DFT results

compound & symmetry & system & theory & remark & result & measured \\
\hline
HfSiC2 & Pmn21 & - & DFT-r2SCAN & - & density of states within about 0.2 eV of the Fermi energy 0.142 states/eV per atom & - \\
CaZr2Ni2 & I4/mmm & fixed CaZr2Ir2 cell & DFT-r2SCAN & - & density of states within about 0.2 eV of the Fermi energy 0.703 states/eV per atom & - \\
SnCdSeTe & Pm & fixed SnZnSeTe cell & DFT-PBEsol & - & density of states within about 0.2 eV of the Fermi energy 0.206 states/eV per atom; Fermi velocity averaged over the Fermi surface 5.803 10⁵ m/s & - \\
CuZnAs & Cmcm & - & HISS+SOC & - & density of states within about 0.2 eV of the Fermi energy 0.238 states/eV per atom & - \\
BaZnGa & P63/mmc & - & DFT-r2SCAN & - & density of states within about 0.2 eV of the Fermi energy 0.789 states/eV per atom; free-carrier plasma energy averaged over all directions 4.507 eV; unscreened plasma energy in the basal plane 5.334 eV; Drude ħω_p (c-axis component) 2.006 eV; orientationally averaged ρλ figure of merit 14.70 10⁻¹⁶ Ω m²; (ρλ)_ab 11.04 10⁻¹⁶ Ω m² & - \\
CoAl7 & P2/m & on the lattice of AgAl7 & optB88-vdW & - & density of states within about 0.2 eV of the Fermi energy 0.529 states/eV per atom & - \\
Mg2YCu2 & I4/mmm & - & DFT-r2SCAN & - & density of states within about 0.2 eV of the Fermi energy 0.562 states/eV per atom & - \\
NbIrCu4 & F-43m & - & DFT (LDA) & doubtful: the average over energy may be far from the value at the Fermi level itself, and can even change the other way & density of states within about 0.2 eV of the Fermi energy 0.223 states/eV per atom & - \\
FeO & P42/mmc & fixed CuO cell & r2SCAN+SOC & - & density of states within about 0.2 eV of the Fermi energy 0.402 states/eV per atom; maximum spin magnetic moment on a single atom 3.651 μB; magnitude of the largest atomic orbital magnetic moment 0.047 μB & FeO (Fm-3m): ordered moment 4.03 μB (for Fe, for the composition Fe₀.₉₉O, at 8 K, by neutron diffraction, on a powder) \\
YCuP & P-6m2 & - & DFT-r2SCAN & - & density of states within about 0.2 eV of the Fermi energy 0.425 states/eV per atom; Fermi velocity averaged over the Fermi surface 4.737 10⁵ m/s; free-carrier plasma energy averaged over all directions 3.916 eV; unscreened plasma energy in the basal plane 3.994 eV; Drude ħω_p (c-axis component) 3.753 eV; orientationally averaged ρλ figure of merit 16.33 10⁻¹⁶ Ω m² & - \\
YLuZr & P3m1 & - & DFT-PBEsol & - & density of states within about 0.2 eV of the Fermi energy 1.308 states/eV per atom; Fermi velocity averaged over the Fermi surface 2.742 10⁵ m/s; arithmetic mean of the Voigt and Reuss shear moduli 28.65 GPa; Young's modulus E in the Hill approximation 73.39 GPa; second-order elastic constant C11 103.2 GPa; second-order elastic constant C12 41.55 GPa & - \\
TiTa3 & Cmcm & - & DFT-HSE06 & - & density of states within about 0.2 eV of the Fermi energy 1.238 states/eV per atom & - \\
V2Pt3 & I4/mmm & - & AM05 & - & density of states within about 0.2 eV of the Fermi energy 0.667 states/eV per atom & - \\
Mo2GaC & R-3m & fixed Cr2GaC cell & DFT-r2SCAN & - & density of states within about 0.2 eV of the Fermi energy 0.849 states/eV per atom; Fermi velocity averaged over the Fermi surface 3.789 10⁵ m/s & - \\
HfVCS & P-6m2 & fixed HfNbCS cell & r2SCAN+SOC & - & density of states within about 0.2 eV of the Fermi energy 0.495 states/eV per atom & - \\
NbAg4 & I4/m & - & DFT-HSE06 & - & density of states within about 0.2 eV of the Fermi energy 0.673 states/eV per atom & - \\
KMnSe2 & I-4m2 & - & DFT-HSE06 & - & density of states within about 0.2 eV of the Fermi energy 0.219 states/eV per atom; degree of spin polarisation around E_F 100 %; maximum spin magnetic moment on a single atom 4.208 μB & - \\
NbAuAl2 & P4/mmm & (100) biaxial strain, ε = -1% & DFT-r2SCAN & - & density of states within about 0.2 eV of the Fermi energy 0.311 states/eV per atom; Fermi velocity averaged over the Fermi surface 5.215 10⁵ m/s; strain energy 2.490 meV per atom; mean in-plane stress σ_∥ (positive = tensile) -2.501 GPa & - \\
Co2Si2Ge & P-3m1 & fixed Co2Ga2Ge cell & SCAN & - & density of states within about 0.2 eV of the Fermi energy 0.357 states/eV per atom & - \\
Mg2MoPt3 & P4/mmm & - & r2SCAN+SOC & - & density of states within about 0.2 eV of the Fermi energy 0.398 states/eV per atom & - \\
TiPdSi2 & Pmn21 & - & rSCAN & - & density of states within about 0.2 eV of the Fermi energy 0.389 states/eV per atom & - \\
TiNiSi4 & P4/mmm & ε_biax = +1.6% in the (100) plane, all other strains zero & SCAN+rVV10 & - & density of states within about 0.2 eV of the Fermi energy 0.355 states/eV per atom; strain energy 8.958 meV per atom; mean in-plane stress σ_∥ (positive = tensile) 5.758 GPa & - \\
Sc2N & R-3m & - & mBEEF & - & density of states within about 0.2 eV of the Fermi energy 0.674 states/eV per atom; Fermi velocity averaged over the Fermi surface 2.892 10⁵ m/s & - \\
Pd2AgSn2 & P3m1 & - & DFT-PBEsol & - & density of states within about 0.2 eV of the Fermi energy 0.325 states/eV per atom; arithmetic mean of the Voigt and Reuss shear moduli 34.08 GPa; Young's modulus E in the Hill approximation 93.27 GPa; second-order elastic constant C11 169.9 GPa; second-order elastic constant C12 105.1 GPa; second-order elastic constant C13 80.84 GPa & - \\